First-principles data

At the PBEsol level, Ba2ZrTiO6 (barium zirconium titanium oxide) (space group #123) shows a ρ of 6.245 g cm⁻³, an average nearest-neighbor distance of 2.174 Å, a cell length a of 5.749 Å, a unit-cell parameter c of 4.101 Å and a ⟨dNN⟩ (Ba site, 12-fold coordination) of 2.883 Å. At the GW (G₀W₀@PBEsol) level, FeAsI (space group #31) shows a calculated lowest direct band-gap energy E_dir of 0.600 eV. According to SCAN, an ultrathin sheet of CuI (copper iodide) has an ionization potential of 4.97 eV. According to PBEsol, Mg3CTe (space group #221) (+2.4% biaxial strain in the (001) plane, other dimensions held) has a frequency of the lowest Γ-point optical mode (negative values denote imaginary frequencies) of 100.2 cm^-1. According to PBE, Pd3Co5Si8 (palladium cobalt silicide) (space group #8) has a shortest Si–neighbor distance in the first coordination shell of 2.231 Å and a distance from silicon to the furthest atom in its first coordination sphere of 2.696 Å. At the PBE level, Ca2SiCO6 (space group R32) shows a cell length a of 5.264 Å, a unit-cell parameter c of 16.98 Å, a ρ of 2.644 g cm⁻³ and an average nearest-neighbor distance of 1.622 Å. According to PBE, Cr2O3 (space group R-3c) (at 7.5 GPa) has a volumetric change of -3.309 %. According to optB86b-vdW, ZrCa2GeO6 (space group #38) has a calculated lowest direct band-gap energy E_dir of 3.321 eV. At the PBEsol level, LaNbO4 (space group Cmmm) (on the lattice of YNbO4) shows a calculated Eg of 1.99 eV. In experiments on unstrained LaNbO4 (monoclinic fergusonite, C2/c), the band gap is 4.35 eV (powder, UV-vis diffuse reflectance). At the HSE06@PBE level, MgZn3O4 (magnesium zinc oxide) (space group #121) shows a calculated lowest direct band-gap energy E_dir of 3.117 eV. When Mg0.25Zn0.75O (alloy, wurtzite, P63mc) is measured, the band gap is 3.8 eV (film, 300 K, optical absorption). At the B3LYP level, TiGeO4 (space group #65) (+1% biaxial strain in the (100) plane) shows a calculated Eg of 2.98 eV. According to LDA, MgAuF3 (magnesium gold fluoride) (space group #221) has a N(E) within ~0.2 eV of EF of 0.729 states/eV per atom. According to MACE-MPA-0 (machine-learned potential), NbGeO4 (space group #13) (remark: without LO-TO splitting) has a highest-frequency Γ mode without LO–TO splitting of 579 cm^-1. At the HSE06@PBE level, Mg5Cd3Se8 (space group P222) (on the lattice of Mg5Cd3S8) shows a calculated Eg of 3.19 eV. At the PBE level, Ni2InSb (nickel indium antimonide) (space group #4) (at 16 GPa) shows a cell length a of 4.866 Å, a unit-cell parameter b of 4.944 Å, a unit-cell parameter c of 4.977 Å, a ρ of 9.853 g cm⁻³, an average nearest-neighbor distance of 2.533 Å and a shortest In–neighbor distance in the first coordination shell of 2.561 Å. At the PBE+D3 level, LiAg2Sn intermetallic (space group #123) shows a N(E) within ~0.4 eV of EF of 0.311 states/eV per atom. According to MACE-MPA-0 (machine-learned potential), HfZr2TiO8 (space group I-42m) (remark: without LO-TO splitting) has a highest-frequency Γ mode without LO–TO splitting of 720 cm^-1. According to r²SCAN, HfW2TiO8 (space group Pmmm) has a mean atomic volume of 11.4 Å3/atom. According to rVV10+U, KLaZr2O6 (potassium lanthanum zirconium oxide) (space group #38) has a directionally averaged hole effective mass (harmonic mean) of 1.423 m_0. At the LDA level, CsBiF4 (cesium bismuth fluoride) (space group #166) (at 3 GPa) shows a calculated lowest direct band-gap energy E_dir of 4.534 eV. According to r²SCAN, AuCu5Sn6 intermetallic (space group #164) (at 4 GPa) has a N(E) within ~0.4 eV of EF of 0.292 states/eV per atom. At the PET-OMat-S (machine-learned potential) level, AlIn intermetallic (space group #123) (+4.5% uniaxial strain along [001]) (remark: doubtful: it relaxed to a cell whose proportions differ from the given one's by over 8%) shows a frequency of the lowest Γ-point optical mode (negative values denote imaginary frequencies) of 67.89 cm^-1. According to rev-vdW-DF2, AlBP2 (space group #189) has a ρ of 2.257 g cm⁻³, an average nearest-neighbor distance of 1.984 Å, a cell length a of 6.223 Å and an average distance from the P site to the atoms in its nearest-neighbour shell of 1.907 Å. According to HSE06, Si2N2O (disilicon dinitride oxide) (space group #36) (-1% biaxial strain in the (010) plane) has a calculated lowest direct band-gap energy E_dir of 6.759 eV.